intermetallic Ti3In (I4/mmm) (-1% uniaxial strain along [001]) was studied in DFT-HSE06 (remark: without LO-TO splitting), where its highest phonon wavenumber at q = 0 (without LO–TO splitting) equals 281 1/cm.
AlBP2 (P3m1) was studied in PBEsol+D3(BJ), where its calculated VBM–CBM gap equals 0.2 eV.
Within OFR2, intermetallic Ti2W3 (R-3m) is found to have a near-Fermi-level density of states (DOS, window half-width ≈ 0.2 eV) of 1.115 states/eV per atom.
Within DFT-r2SCAN, molybdenum silicide (MoSi2) (P4/mmm) is found to have a mean atomic volume of 16 A^3/atom. In the lab, MoSi2 (I4/mmm) shows a volume of 13.42 Å³/atom (diffraction).